First-principles data

Calculations on a sheet of Ge2BiSb3Te8 with GGA-PBE (remark: doubtful: the gap is so narrow that the bands may be inverted) yield a mean electron mass of 0.09 electron masses. Calculations on tetragonal Mn6FeNi7 (P4/mmm) ((001) plane strained biaxially by -3%) with GGA-PBE yield a strain normal to the (001) plane of 6.270 %. Experimentally, CdSnAs2 (I-42d) has a Debye temperature of 223 K (from elastic constants). Calculations on CdSnAs2 (R-3m) with SevenNet-l3i5 (machine-learned potential) yield an elastic Debye temperature of 201.6 K. With PET-OMAD-S (machine-learned potential), we obtain for TaNbO5 (Cmmm) a volume of 18.8 Å³ per atom. With GGA-PBE, we obtain for tetragonal ordered Sn0.5Si0.5C (P-4m2) a lowest optical phonon at the zone centre (negative if imaginary) of 230.8 cm⁻¹, a mean electronic relative permittivity of 8.552, a long-wavelength refractive index (mean over directions) of 2.924 and a birefringence (extraordinary less ordinary index) of 0.045. Calculations on trigonal SrAs2O6 (P-31m) with r²SCAN (remark: doubtful) yield a hole mass (harmonic mean over directions) of 3.391 m_e. Calculations on CdSiN2 (P-6m2) (on the lattice of HgSiN2) with r2SCAN+D3(BJ) yield a theoretical band gap of 0.00 eV. Calculations on MnO2 (P42nm) (+2% biaxial strain in the (001) plane) with GGA-PBE yield a strain normal to the (001) plane of -1.423 %. Calculations on Cd3HgZn2Se6 (P3m1) with GGA-PBE yield a volume of 27.7 Å³ per atom. With SevenNet-0 (machine-learned potential), we obtain for tetragonal MgLaTiO4 (I4mm) an energy of formation of -2.63 eV per atom. Calculations on orthorhombic Fe2TiO5 (Cmc21) (+3% [100] uniaxial strain) with rigid-ion Morse (force field) yield an energy relative to the unstrained cell of 6.887 meV/atom and a uniaxial stress, positive in tension of 6.552 GPa. Calculations on hexagonal LaCeBr6 (P-6) ([0001] axis strained by +3%, remaining dimensions unchanged) with PBE+D3 yield a net moment of 0.12 μB per atom. Calculations on monoclinic Y3Sc2InN6 (P2/m) with GGA-PBEsol yield a mean electron mass of 0.25 electron masses. Calculations on Mn5Fe5B4Si2 (Cm) (-3% biaxial strain in the (001) plane) with GGA-PBEsol yield a density of states within about 0.4 eV of the Fermi level of 0.932 states/eV per atom, a spin polarisation near the Fermi level of -5.06 %, a largest spin moment on one atom of 1.507 μB, an energy relative to the unstrained cell of 21.57 meV/atom and a mean in-plane stress, positive in tension of -11.73 GPa. With GGA-PBEsol, we obtain for BiSbO4 (P21/c) a density of 7.448 g/cm³, a mean distance to the nearest neighbour of 1.987 Å, a lattice constant a of 5.727 Å, a lattice constant b of 8.576 Å, a lattice constant c of 7.716 Å and a β of the conventional cell of 111.7 °. With LDA, we obtain for trigonal Hg6S5Se (P3m1) (remark: doubtful) a shear modulus (Hill average) of 14.81 GPa, a Young's modulus (Hill average) of 41.28 GPa, an elastic constant C11 of 85.42 GPa, an elastic constant C12 of 60.11 GPa, an elastic constant C13 of 48.58 GPa and an elastic constant C33 of 98.22 GPa. Calculations on hexagonal Ni2In (P63/mmc) (at 4 GPa) with TPSS yield a density of states within about 0.2 eV of the Fermi level of 0.665 states/eV per atom. In the lab, Ga2S3 (γ, F-43m) shows an electronic permittivity of 5.8 (298 K, infrared reflectivity). With GGA-PBEsol, we obtain for monoclinic Ga2S3 (Cc) a lowest optical phonon at the zone centre (negative if imaginary) of 67.86 cm⁻¹, a mean electronic relative permittivity of 6.295 and a long-wavelength refractive index (mean over directions) of 2.509. Calculations on trigonal BaIn2Si2O8 (P-3) with SevenNet-l3i5 (machine-learned potential) yield a volume of 17.5 Å³ per atom. Measurements on Ni (Fm-3m) find an ordered moment of 0.6 μB (fcc, for Ni, 0 K, neutron diffraction) and a plasma energy of 4.88 eV (Drude fit by eye to infrared optical constants). Measurements on Ni (Fm-3m) find a product of resistivity and mean free path of 18.3 10⁻¹⁶ Ω m² (film, 295 K, by Fuchs' model, Fuchs-Sondheimer fit of resistivity against thickness). Calculations on Ni with GGA-PBE yield a density of states within about 0.2 eV of the Fermi level of 1.692 states/eV per atom, a mean Fermi velocity of 2.760 10⁵ m/s, a spin polarisation near the Fermi level of -79.44 %, a largest spin moment on one atom of 0.624 μB, a Drude plasma energy (mean over directions) of 6.964 eV and a resistivity times mean free path, ρλ (mean over directions) of 4.171 10⁻¹⁶ Ω m². Calculations on rhombohedral PdCoOS (R3m) (+2.4% [0001] uniaxial strain) with GGA-PBE yield an energy relative to the unstrained cell of 8.427 meV/atom and a uniaxial stress, positive in tension of 8.072 GPa. Calculations on SnSSe (P2/m) (+3% uniaxial strain along [001]) with PBE+D3(BJ) yield a lowest optical phonon at the zone centre (negative if imaginary) of 63.54 cm⁻¹. Experimentally, SnO2 (P42/mnm) has a band gap of 3.59 eV. Calculations on rutile SnO2 (P42/mnm) with HSE06@PBE yield a theoretical band gap of 2.35 eV. Experiment gives unstrained SnSe2 (P-3m1) a volume of 25.73 Å³/atom (diffraction). Calculations on orthorhombic SnSe2 (Ibam) (+1.5% [100] uniaxial strain) with LDA yield a volume of 29.1 Å³ per atom.